Calculated properties

Q: What does DFT (PBEsol) give for CaZn3O4 [Amm2]?
A: The V/N is 14 Å3/atom.

Task: estimate the r2SCAN meta-GGA result for CuAu-ordered AlGaAs2 [P-4m2].
Answer: V/N 23 Å3/atom

Task: estimate the MACE-MPA-0 (machine-learned potential) result for NbWGe2Si2 [Amm2].
Answer: V/N 15 Å3/atom

Task: estimate the PET-MAD-S 1.6 (machine-learned potential) result for ScNbB2 [Pmn2_1].
Answer: V/N 12 Å3/atom

Task: estimate the DFT (PBE) result for sphalerite-type cadmium(II) selenide.
Answer: V/N 30 Å3/atom
In the lab, CdSe (P63mc) shows a volume of 28.05 Å³/atom (diffraction).

Task: estimate the PET-MAD-S 1.6 (machine-learned potential) result for Ba3Ge2 [P4_32_12].
Answer: V/N 34 Å3/atom

Q: What does GFN1-xTB (tight binding) give for Al4AsP3 [P-43m]?
A: The V/N is 21 Å3/atom.

Task: estimate the DFT (PBE) result for PtCu3 [Pm-3m].
Answer: V/N 13 Å3/atom

Q: What does rigid-ion Morse (force field) give for orthorhombic tridymite (silicon dioxide) [C222_1]?
A: The V/N is 15 Å3/atom.
In experiments on it, the volume is 15.08 Å³/atom (diffraction).

Q: What does PET-MAD-S 1.6 (machine-learned potential) give for InGaPAs [R3m]?
A: The V/N is 24 Å3/atom.

Q: What does GFN1-xTB (tight binding) give for SnSi7 [Cm]?
A: The V/N is 23 Å3/atom.

Task: estimate the PET-OMat-S (machine-learned potential) result for Ta8Co3Ni [P422].
Answer: V/N 16 Å3/atom

Q: What does DFT (PBE) give for In3GaAs4 [Cm]?
A: The V/N is 28 Å3/atom.

Task: estimate the PET-OMat-S (machine-learned potential) result for TiNbGe4 [Amm2].
Answer: V/N 17 Å3/atom

Q: What does PBEsol+U give for strontium titanium oxide [P4mm] (remark: doubtful)?
A: The V/N is 12 Å3/atom.
Measurements on SrTiO3 (Pm-3m) find a volume of 11.85 Å³/atom (diffraction).

Q: What does SevenNet-l3i5 (machine-learned potential) give for SnZn3Hf4O12 [Im-3]?
A: The V/N is 12 Å3/atom.

Task: estimate the DFT (PBE) result for ZrTiSi4 [F222].
Answer: V/N 15 Å3/atom

Task: estimate the DFT-LDA result for NiSO [R3m].
Answer: V/N 12 Å3/atom

Q: What does DFT (PBEsol) give for Al2CoNi [P4/mmm]?
A: The V/N is 12 Å3/atom.

Task: estimate the DFT (PBEsol) result for InGa2AlO6 [R3].
Answer: V/N 10 Å3/atom

Task: estimate the MACE-MPA-0 (machine-learned potential) result for Al5Ga3PAs7 [Cm].
Answer: V/N 23 Å3/atom

Q: What does DFT (PBEsol) give for NaCl-type sodium iodide?
A: The V/N is 33 Å3/atom.
Experiment gives it a volume of 33.90 Å³/atom (diffraction).

Q: What does MACE-MPA-0 (machine-learned potential) give for HfTa7C5 [R3m]?
A: The V/N is 13 Å3/atom.

Q: What does DFT (PBEsol) give for Ga2NAs [P3m1]?
A: The V/N is 17 Å3/atom.